DFT results

When Ca2CdO3 (space group P-3m1) is calculated with WC, the electron effective mass is 0.38 electron masses.
When Al5InNP3As2 (space group Pm) is calculated with r2SCAN, the electron effective mass is 0.21 electron masses.
We ran r2SCAN on Cs2Ba2PAs (space group P4mm) and found that its electron effective mass is 0.32 electron masses.
When C10H8BrSb3O2 (space group P2_1/m) is calculated with HSE06+D3(BJ) (remark: doubtful), the electron effective mass is 1.17 electron masses.
When Al2GaSe3 (space group C2/m) is calculated with LDA, the electron effective mass is 0.30 electron masses.
We ran r2SCAN on GeIn2Te4 (space group I-4) (remark: doubtful) and found that its electron effective mass is 0.58 electron masses.
We ran WC on delafossite AgAlO2 (space group R-3m) (+1.5% uniaxial strain along [11-20]) and found that its electron effective mass is 0.48 electron masses.
We ran SG4 on α-SnSe (space group Pnma) ([100], [001] shear strain component = +6.75%) and found that its electron effective mass is 0.19 electron masses.
When Rb2NaNF6 (space group Fm-3m) is calculated with LDA, the electron effective mass is 1.36 electron masses.
When C24H12Cl6 (space group P-1) is calculated with rVV10, the electron effective mass is 2.11 electron masses.
We ran SG4 on AgZnNbO4 (space group I-4) (+1.5% biaxial strain in the (001) plane, other dimensions held) and found that its electron effective mass is 0.63 electron masses.
We ran PBEsol on zinc-blende MgSe (space group F-43m) (+1.12% shear strain between [001] and [110]) and found that its electron effective mass is 0.18 electron masses.
When C2N2O6S2 (space group C2/c) (under 3 GPa) is calculated with r²SCAN+D3(BJ)-ATM, the electron effective mass is 3.10 electron masses.
We ran r²SCAN+D3(BJ) on C22H14N2O2S (space group C2/c) (+0.8% biaxial strain parallel to (100)) (remark: doubtful) and found that its electron effective mass is 3.90 electron masses.
When CdHgZn6Te8 (space group Cm) is calculated with PBEsol, the electron effective mass is 0.06 electron masses.
When Bi2O2Se (space group I4/mmm) (+0.75% uniaxial strain parallel to [100]) is calculated with HSE06, the electron effective mass is 0.19 electron masses. As measured, unstrained Bi2O2Se (body-centred tetragonal, I4/mmm) has an electron mass of 0.14 m_e (single crystal, in the basal plane, 10 K, ARPES).